DFT results

Calculations on PbAgAsTe₃ (space group P2₁/m) with r2SCAN+rVV10 yield a theoretical lowest direct bandgap of 0.67 eV and a theoretical energy gap including spin-orbit interaction of 0.42 eV.

With HSE06, we obtain for C₁₂H₂₄CdCl₆N₄O₂ (space group P1̄) a theoretical lowest direct bandgap of 3.89 eV and a theoretical energy gap including spin-orbit interaction of 3.86 eV.

With HSE06, we obtain for Ni2GaO2(BO3) (space group Pbam) a theoretical lowest direct bandgap of 4.83 eV.

With HSE06, we obtain for DyRbO₂ (space group R3̄m) (remark: 4f levels left out) a theoretical lowest direct bandgap of 5.26 eV.

With r2SCAN+rVV10, we obtain for U₂YTl₃Te₆ (space group C2/m) a theoretical lowest direct bandgap of 0.73 eV and a theoretical energy gap including spin-orbit interaction of 0.51 eV.

Calculations on C₇H₅Cl₂NS (space group P2₁/c) with r2SCAN+rVV10 yield a theoretical lowest direct bandgap of 2.95 eV.

With r2SCAN, we obtain for aragonite (calcium carbonate) a theoretical lowest direct bandgap of 4.90 eV.

With HSE06, we obtain for barium borate (BaB₂O₄) (space group Pbcn) a theoretical lowest direct bandgap of 6.51 eV and a theoretical energy gap including spin-orbit interaction of 6.46 eV. As measured, BaB2O4 (β, R3c) has a band gap of 6.43 eV (single crystal, 298 K, direct).

Calculations on HoCrTeO6 (space group P-31c) with HSE06 (remark: 4f levels left out) yield a theoretical lowest direct bandgap of 4.67 eV and a theoretical energy gap including spin-orbit interaction of 4.48 eV.

Calculations on CoK₂Si₃O₈ (space group P1) with HSE06 yield a theoretical lowest direct bandgap of 4.51 eV.

Calculations on PaDy₃Cs₃S₈ (space group R3̄m) with HSE06 (remark: 4f levels left out) yield a theoretical lowest direct bandgap of 1.71 eV.

With r2SCAN, we obtain for dysprosium oxysulfide (Dy₂O₂S) (space group P3̄m1) (remark: 4f levels left out) a theoretical lowest direct bandgap of 3.72 eV.

With HSE06, we obtain for C₃H₆N₁₀O (space group P2₁/c) a theoretical lowest direct bandgap of 2.22 eV and a theoretical energy gap including spin-orbit interaction of 2.14 eV.

With HSE06, we obtain for Ag₄SO₄Te (space group P2₁3) a theoretical lowest direct bandgap of 1.89 eV, a theoretical energy gap including spin-orbit interaction of 1.73 eV and a theoretical SOC-corrected minimum direct gap of 1.81 eV.

With HSE06, we obtain for Ag₃Tb₂CsTe₅ (space group Cmcm) (remark: 4f levels left out) a theoretical lowest direct bandgap of 1.74 eV, a theoretical energy gap including spin-orbit interaction of 1.42 eV and a theoretical SOC-corrected minimum direct gap of 1.55 eV.

Calculations on CrLiCl₄ (space group Imma) with HSE06 yield a theoretical lowest direct bandgap of 3.51 eV.

With r2SCAN+U, we obtain for MnAl₂Sb₂P₆O₂₄ (space group P2₁/c) a theoretical lowest direct bandgap of 3.15 eV and a theoretical energy gap including spin-orbit interaction of 3.15 eV.

With HSE06, we obtain for Cs₂RbCmF₆ (space group Fm3̄m) a theoretical lowest direct bandgap of 5.52 eV and a theoretical energy gap including spin-orbit interaction of 4.74 eV.

With HSE06, we obtain for Rh₂Mn₃Se₈ (space group C2/m) a theoretical lowest direct bandgap of 0.63 eV.

With HSE06, we obtain for K3Ag3ZnF8 (space group R-3m) a theoretical lowest direct bandgap of 3.99 eV and a theoretical energy gap including spin-orbit interaction of 3.87 eV.

Calculations on BaSrAg2Se2F2 (space group P4mm) with HSE06 yield a theoretical lowest direct bandgap of 2.13 eV and a theoretical energy gap including spin-orbit interaction of 2.04 eV.

Calculations on Rb3ZnBr5 (space group Pnma) with HSE06 yield a theoretical lowest direct bandgap of 4.97 eV, a theoretical energy gap including spin-orbit interaction of 4.85 eV and a theoretical SOC-corrected minimum direct gap of 4.85 eV.

With HSE06, we obtain for PdCs₂F₆ (space group Fm3̄m) a theoretical lowest direct bandgap of 4.68 eV and a theoretical energy gap including spin-orbit interaction of 4.50 eV.

Calculations on AlMgNaH₆ (space group P4₂nm) with HSE06 yield a theoretical lowest direct bandgap of 4.04 eV and a theoretical energy gap including spin-orbit interaction of 3.88 eV.

Calculations on gillespite-type CrCaSi₄O₁₀ with HSE06 yield a theoretical lowest direct bandgap of 4.45 eV.

Calculations on NbGaCaO₅ (space group C2/c) with r2SCAN yield a theoretical lowest direct bandgap of 3.55 eV.

Calculations on TiZrK₂O₅ (space group Cmc2₁) with HSE06 yield a theoretical lowest direct bandgap of 5.32 eV and a theoretical energy gap including spin-orbit interaction of 5.31 eV.

Calculations on Sr₂SiS₄ (space group Ama2) with HSE06 yield a theoretical lowest direct bandgap of 4.43 eV and a theoretical energy gap including spin-orbit interaction of 4.41 eV. In experiments on Sr2SiS4 (monoclinic P21/m), the band gap is 4.35 eV (powder, diffuse reflectance).

With HSE06, we obtain for PuTlNaF₆ (space group P3̄1c) a theoretical lowest direct bandgap of 3.81 eV.

Calculations on RbCaTiF6 (space group Imma) with HSE06 yield a theoretical lowest direct bandgap of 3.29 eV.

Calculations on C₁₂H₃₂N₂O₂₀P₄Sn₆ (space group P1̄) with HSE06 yield a theoretical lowest direct bandgap of 4.55 eV, a theoretical energy gap including spin-orbit interaction of 4.53 eV and a theoretical SOC-corrected minimum direct gap of 4.53 eV.

Calculations on ScYO₂S (space group P4mm) with r2SCAN yield a theoretical lowest direct bandgap of 3.71 eV.